Na6ZnSn2 (C2/m), +3.6% biaxial strain in the (010) plane | GGA-PBE | DOS near E$_{F}$ (about ±0.2 eV): 0.151 states/eV per atom
litharge (PbO), -1% biaxial strain in the (001) plane | LDA | total energy per atom referenced to zero strain: 1.636 meV/atom | mean in-plane stress σ$_{∥}$ (positive = tensile): -1.352 GPa
Li$_{4}$SrTe$_{2}$Br$_{2}$ (P4/mmm) | SevenNet-0+D3(BJ) (machine-learned potential) | frequency of the lowest Γ-point optical mode (negative values denote imaginary frequencies): 21.19 1/cm
TiNi (Pmma), at 9 GPa | GGA-PBEsol | mean atomic volume: 12.3 A^3/atom [experiment: TiNi (P21/m) at ambient pressure: volume = 13.73 Å³/atom (diffraction)]
Ga$_{2}$GeSiO$_{7}$ (Cm) | GGA-PBEsol | density: 4.817 g/cc | average nearest-neighbor distance ⟨d$_{NN}$⟩: 1.722 angstrom | unit-cell parameter a: 6.397 angstrom | b-axis lattice constant: 8.082 angstrom | c-axis length: 4.936 angstrom | conventional unit cell angle β: 107.9 °
Pb$_{4}$Zr$_{2}$Sb$_{2}$O$_{13}$ (Imm2), at 3 GPa | GLLB-SC | conduction-band effective mass: 0.39 m0
Pb$_{3}$Zr$_{2}$TiO$_{9}$ (Amm2), -4.5% biaxial strain in the (100) plane, other dimensions held | MACE-MPA-0 (machine-learned potential) | total energy per atom referenced to zero strain: 55.90 meV/atom | mean in-plane stress σ$_{∥}$ (positive = tensile): -15.43 GPa
Cd$_{4}$HgS$_{5}$ (I$\bar{4}$m2), +3% shear strain between [100] and [001] | PET-OMat-S (machine-learned potential) | total energy per atom referenced to zero strain: 1.918 meV/atom | shear stress: 0.772 GPa
TiGeO$_{4}$ (P2$_{1}$/c), -4.5% uniaxial strain along [100], other dimensions held | HSEsol | calculated E$_{gap}$: 3.32 eV
Pb2HfTiO6 (Fm-3m), -2.4% uniaxial strain along [110] | r²SCAN | calculated min. direct gap: 2.895 eV
HfSnSi$_{2}$O$_{8}$ (I$\bar{4}$m2) | GGA-PBE | unit-cell parameter a: 6.626 angstrom | c-axis length: 6.066 angstrom | density: 6.002 g/cc | average nearest-neighbor distance ⟨d$_{NN}$⟩: 1.731 angstrom | shortest Sn–neighbor distance in the first coordination shell: 2.134 angstrom | first-shell Sn bond distance (max.): 2.289 angstrom
Sn$_{2}$Zr$_{2}$CGe$_{3}$ (R3m) | LDA | E$_{form}$: 0.29 eV/atom
W$_{5}$Ta (Cmmm) | GGA-PBE | frequency of the lowest Γ-point optical mode (negative values denote imaginary frequencies): 65.51 1/cm
CoCu (Cmmm) | GGA-PBE | density: 8.846 g/cc | average nearest-neighbor distance ⟨d$_{NN}$⟩: 2.438 angstrom | unit-cell parameter a: 2.636 angstrom | b-axis lattice constant: 4.103 angstrom | c-axis length: 4.252 angstrom | average distance from the Co site to its 14 nearest neighbors: 2.632 angstrom
SnPbSeTe (R3m), -2.4% uniaxial strain along [0001] | HSE | calculated E$_{gap}$: 0.34 eV
PtGe$_{2}$ (Pnnm), +1% biaxial strain in the (001) plane | r²SCAN | mean atomic volume: 17.8 A^3/atom [experiment: unstrained PtGe2 (Pnnm): volume = 17.39 Å³/atom (diffraction)]
InAlAsSb (Pmm2) | GGA-PBE | density: 4.754 g/cc | average nearest-neighbor distance ⟨d$_{NN}$⟩: 2.648 angstrom | unit-cell parameter a: 4.358 angstrom | b-axis lattice constant: 4.383 angstrom | c-axis length: 12.38 angstrom | average distance from the Al site to its 4 nearest neighbors: 2.584 angstrom
CdZnO$_{2}$ (P3m1), -0.75% biaxial strain in the (0001) plane | LDA (remark: without LO-TO splitting) | highest phonon wavenumber at q = 0 (without LO–TO splitting): 570 1/cm
nevskite (BiSe) (P-3m1), -2.4% biaxial strain in the (0001) plane | SevenNet-l3i5+D3(BJ) (machine-learned potential) | mean atomic volume: 28.7 A^3/atom [experiment: unstrained BiSe (Fm-3m): volume = 26.87 Å³/atom (diffraction)]
HfWSe5 (I4mm), at 3 GPa | GGA-PBE | mean atomic volume: 37.3 A^3/atom
CuIn$_{2}$Se$_{3}$Br (P1), +2% uniaxial strain along [100] | GGA-PBE | total energy per atom referenced to zero strain: 0.454 meV/atom | uniaxial stress σ (positive in tension): 0.324 GPa
HfZrSn$_{2}$Se$_{8}$, sheet, +2.4% uniaxial strain in its plane, at right angles to a shortest lattice vector | MACE-MPA-0 (machine-learned potential) | frequency of the lowest Γ-point optical mode (negative values denote imaginary frequencies): 32.43 1/cm
Ti2N2S (Cmc21) | SevenNet-l3i5+D3(BJ) (machine-learned potential) | frequency of the lowest Γ-point optical mode (negative values denote imaginary frequencies): 73.22 1/cm
Nb$_{2}$MnCo$_{3}$ (P6$_{3}$/mmc) | LDA (remark: doubtful: the smearing may have much effect on the result) | DOS near E$_{F}$ (about ±0.4 eV): 1.358 states/eV per atom | largest local spin magnetic moment μ$_{spin}$: 0.000 Bohr magnetons